crystal  symmetry  system  observed  method  remark  result
KVCl6  F-43m  -2% uniaxial strain along [111]  -  HSE  -  average volume per atom 30.1 Å3/atom
Li$_2$GeSe$_3$  Cm, #8  -  -  GGA-PBEsol  -  Li-site bond length averaged over the 4 nearest neighbours 2.566 Å
HfTa$_2$Mn$_3$  I4/mmm, #139  ordered I4/mmm structure with 67% unlike-atom pairs  -  r²SCAN  doubtful: the cells may be in different spin or electronic states, so their differences needn't come from the stated change  DOS near E$_F$ (about ±0.4 eV) 0.596 states/eV per atom
UPS  P4/nmm, #129  -  Debye temperature 267 K (single crystal, calorimetric, low-temperature heat capacity)  r²SCAN  -  S-wave velocity of the polycrystalline material 2.733 km s⁻¹; elastic-constant Debye temperature T$_D$ 332.0 K
Cr$_8$Pt  I4/mmm, #139  -  -  DFT-LDA  -  DOS near E$_F$ (about ±0.2 eV) 1.107 states/eV per atom
CsTlRuBr$_6$  I$\bar{4}$m2, #119  -  -  PBEsol+DMFT  -  largest long-lived d-shell local moment in the paramagnetic state 1.740 μB; largest equal-time local magnetic moment of any d shell 2.136 μB
C$_{10}$H$_4$Br$_4$N$_2$  Cc, #9  -  volume 15.21 Å³/atom (110 K, diffraction)  PET-MAD-S 1.6+D3(BJ) (machine-learned potential)  -  average volume per atom 15.1 Å3/atom
BaFePdP$_2$  F222, #22  -  -  HSE  -  calculated band gap E$_g$ 0.00 eV